Calculated properties

## iron(II) fluoride (space group P$\bar{3}$m1)
r2SCAN+rVV10 results
E$_f$: -2.26 eV atom⁻¹
observed: FeF2 (P42/mnm): formation enthalpy = -711.3 kJ/mol (298 K)

## AlCoLi$_2$O$_4$ (space group C2/m)
r2SCAN+U results
E$_f$: -2.38 eV atom⁻¹

## sodium trichloride (space group Cmcm)
r2SCAN results
E$_f$: -1.05 eV atom⁻¹

## zinc hexafluorogermanate (space group Pnn2)
HSE06 results
E$_f$: -2.52 eV atom⁻¹

## Mn2Au (space group P6222)
r2SCAN results
E$_f$: -0.30 eV atom⁻¹

## BePd$_3$Zr$_3$Sb$_2$ (space group P3m1)
r2SCAN results
E$_f$: -0.65 eV atom⁻¹

## BaSmAuSe3 (space group Cmcm)
PBE results
E$_f$: -1.53 eV atom⁻¹

## B1 lead telluride
r2SCAN results
E$_f$: -0.50 eV atom⁻¹
observed: formation enthalpy = -70.6 kJ/mol (at 298 K)

## Ta$_5$Ti$_2$B$_4$N$_5$ (space group P$\bar{6}$m2)
r2SCAN results
E$_f$: -1.19 eV atom⁻¹

## LaNaCs$_2$F$_6$ (space group Fm$\bar{3}$m)
PBE results
E$_f$: -3.28 eV atom⁻¹

## AuKSb (space group C2/m), without spin polarization
r2SCAN results
E$_f$: -0.48 eV atom⁻¹

## Pa$_4$La$_2$O$_{13}$ (space group C2/m)
r2SCAN results
E$_f$: -3.83 eV atom⁻¹

## zinc chloride (space group Pbcn)
r2SCAN results
E$_f$: -1.29 eV atom⁻¹
observed: ZnCl2 (tetragonal): formation enthalpy = -415.1 kJ/mol, or -1.434 eV/atom (298 K)

## BePrB (space group P6$_3$/mmc)
PBE results
E$_f$: 0.03 eV atom⁻¹

## Nb$_5$B$_2$P (space group I4/mcm)
PBEsol results
E$_f$: -0.84 eV atom⁻¹

## M-type LuTaO4 (space group C2/c)
r2SCAN+rVV10 results
E$_f$: -3.58 eV atom⁻¹

## cesium tetrafluoroborate (space group I4$_1$/amd)
r2SCAN+rVV10 results
E$_f$: -3.29 eV atom⁻¹
observed: CsBF4 (Pnma): formation enthalpy = -1887.8 kJ/mol (298 K)

## PtZr$_3$ (space group I$\bar{4}$2m)
r2SCAN results
E$_f$: -0.63 eV atom⁻¹

## HoCsS$_2$ (space group P6$_3$/mmc)
r2SCAN+rVV10 results
E$_f$: -2.18 eV atom⁻¹

## MoTi (space group Fd$\bar{3}$m)
PBE results
E$_f$: -0.07 eV atom⁻¹

## InBS$_3$ (space group R$\bar{3}$c)
r2SCAN results
E$_f$: -0.55 eV atom⁻¹

## SnIrLu (space group P$\bar{6}$2m)
PBE results
E$_f$: -0.79 eV atom⁻¹

## PbTl$_4$O$_3$ (space group P3m1)
HSE06 results
E$_f$: -0.55 eV atom⁻¹

## Ni$_2$LiNaF$_6$ (space group R3)
r2SCAN+U results
E$_f$: -2.61 eV atom⁻¹